Calculated properties

| formula | space group | case | observed | theory | remark | result |
|---|---|---|---|---|---|---|
| MgZr5In3 | No. 193 | - | - | r²SCAN | - | density 6.86 g/cm3; decomposition energy (negative if stable) 8 meV atom⁻¹; cohesive energy 4.48 eV/atom; DOS at the Fermi level 0.74 per eV per atom |
| RbSn3As3 | No. 62 | - | - | phonons at Γ and the response to a field (r²SCAN+rVV10) | - | static dielectric constant εs (AMSET input) 14.5; effective polar optical phonon energy 15 meV |
| MoO2Br2 | No. 9 | - | - | r²SCAN+D4 | - | net spin moment 0.00 μ_B/atom |
| GdCuO2 | No. 166 | temperature: 300, mass of: Gd, mass: 56.0 | - | Boltzmann equation in the hybrid HSE06, with Gd's mass set to 56 | without scattering by spins | average κL at room temperature (HSE06 BTE, one element's mass modified) 23.43 W m-1 K-1; largest principal value of the HSE06 BTE lattice thermal conductivity tensor at room temperature after mass substitution on one element 30.50 W m-1 K-1; phonon thermal conductivity κph in the lowest-κ direction at room temperature, from the Boltzmann equation with the HSE06 hybrid functional and a modified mass for one element 19.89 W m-1 K-1; phonon thermal conductivity anisotropy (highest/lowest direction) at room temperature from the Boltzmann equation in HSE06, with mass substitution on one element 1.53; directionally averaged lattice thermal conductivity of the isotopically pure crystal at room temperature from the Boltzmann transport equation using HSE06, with an altered atomic mass for one element 24.16 W m-1 K-1; κL along a at room temperature (HSE06 BTE, one element's mass changed) 19.89 W m-1 K-1 |
| 3R-MoTe2 | - | temperature: 900, bands: hse06, carriers: holes, doping: 19 | - | AMSET without the carriers' screening of phonons (r²SCAN's bands fitted to HSE06's, with spin-orbit coupling) | - | μh (AMSET, 900 K) 32 cm2/V·s; AMSET hole mobility along the second-best axis at 900 K 46 cm2/V·s; relative contribution of polar optical phonons to hole scattering in the pure crystal at 900 K 65 %; polar optical phonon scattering rate of holes in the pure crystal at 900 K 28.0 per ps; hole drift mobility μ computed using AMSET at a carrier density of 10¹⁹ cm⁻³ and 900 K 25 cm2/V·s; hole conductivity σp from AMSET (10¹⁹ holes/cm³, 900 K) 40 S/cm |
| Ge2SiAs3 | No. 164 | - | - | anisotropic Eliashberg theory in PBEsol | - | critical temperature within the anisotropic Migdal–Eliashberg formalism 6.0 K |
| Ag2GaBS4 | No. 82 | - | - | r²SCAN's bands fitted to HSE06's (with spin-orbit coupling) | - | input bandgap (HSE06+SOC) 2.77 eV |
| Sr3LaMn2O8 | No. 38 | - | - | r²SCAN | - | bulk modulus B0 144 GPa |
| TbFeO3 | No. 148 | - | TbFeO3 (Pnma): formation enthalpy -1384 kJ/mol (compiled experimental thermochemistry) | r²SCAN+U | - | formation energy from the elements -2.73 eV/atom |
| Cu2MnSiS4 | No. 82 | - | - | r²SCAN | - | formation energy from the elements -0.71 eV/atom |
| LiLaSe2 | No. 166 | - | - | HSE06 | - | low-frequency dielectric constant 23.3 |
| Sr2Pb2CuFeO6 | No. 30 | - | - | r²SCAN+U | - | maximum local magnetic moment 3.86 μB; Js 0.00 T; E(lowest non-FM order) − E(FM) -215 meV per magnetic atom |